Formula  Space group  Case  Method  Remark  Volume [Å³ per atom]  experiment
CdCN2  R-3m  -  PET-MAD-S 1.6 (machine-learned potential)  -  13  volume = 13.10 Å³/atom (diffraction)
Au3InBiSb  #67  2 + 2 superlattice  DFT-PBEsol  -  23  -
NdPt2Ge2  #139  -  DFT (r2SCAN)  doubtful: the cell isn't fully relaxed  19  -
Ti2AgAu  Pmm2  1 + 1 superlattice  DFT (r2SCAN)  -  17  -
CaLaCu2Si2Ge2  #38  1 + 1 superlattice  DFT-PBEsol  -  18  -
BaMg3Ag2  #191  -  PET-OMat-S (machine-learned potential)  -  26  -
YSeF  #12  -  hybrid DFT (HSE06)  -  21  YSeF (Pnma): volume = 21.28 Å³/atom (diffraction)
YLuAg2Te4  P-3m1  1 + 1 superlattice  DFT (r2SCAN)  -  28  -
In2AlPBi2  I-4m2  -  DFT (r2SCAN)  -  32  -
ordered Ba0.5Sr0.5O2  #12  1 + 1 superlattice  MACE-MPA-0 (machine-learned potential)  -  16  -
K6OSe2  #164  -  AM05  -  29  -
Ti2ZnCdMg4  #123  2 + 2 superlattice  hybrid DFT (HSE06)  -  19  -
Pd3Cd  #194  -  HSE03  -  16  -
HfZr2N  #36  -  SevenNet-0 (machine-learned potential)  -  18  -
LiPdCu6  P4/nmm  2 + 2 superlattice  MACE-MPA-0 (machine-learned potential)  -  13  -
CrMoP2  #164  1 + 1 superlattice  r²SCAN-L  -  14  -
NaAgCd2In2S6  #6  1 + 1 superlattice  hybrid DFT (HSE06)  -  26  -
AlGaTeSSe  #9  1 + 1 superlattice  PET-OMAD-S (machine-learned potential)  -  28  -
SnAu  #191  1 + 1 superlattice  PET-OMat-S (machine-learned potential)  -  24  SnAu (P63/mmc): volume = 22.35 Å³/atom (diffraction)
Nb2AgRuIr2Cu2  #47  1 + 1 superlattice  PET-MAD-S 1.6 (machine-learned potential)  -  15  -
LaYN2  #129  2 + 2 superlattice  DFT-PBEsol  -  16  -
LaPrFe2Ge6  Pmn21  2 + 2 superlattice  DFT-PBEsol  -  18  -
GdNiSn  #194  -  DFT-PBEsol  -  20  GdNiSn (Pnma): volume = 20.76 Å³/atom (diffraction)
ZrMoSe4  #8  -  rVV10  -  23  -
MnNiSeS  #25  1 + 1 superlattice  rev-vdW-DF2  -  17  -
HfSnPb  #12  2 + 2 superlattice  DFT-PBEsol  -  23  -
VC  #194  -  PET-OMat-S (machine-learned potential)  -  9  VC (Fm-3m): volume = 9.14 Å³/atom (diffraction)
ordered Al0.5Ga0.5N  #156  1 + 1 superlattice  r²SCAN+D4  -  11  -
LiCoIrSi  #166  2 + 2 superlattice  DFT (r2SCAN)  -  11  -
KYbSe2  #194  -  DFT (r2SCAN)  -  28  KYbSe2 (R-3m): volume = 27.68 Å³/atom (293 K, diffraction)
Ca6Mg2CN  #123  1 + 1 superlattice  DFT-PBEsol  -  25  -
Ta3Fe2  #139  -  DFT-PBEsol  -  15  -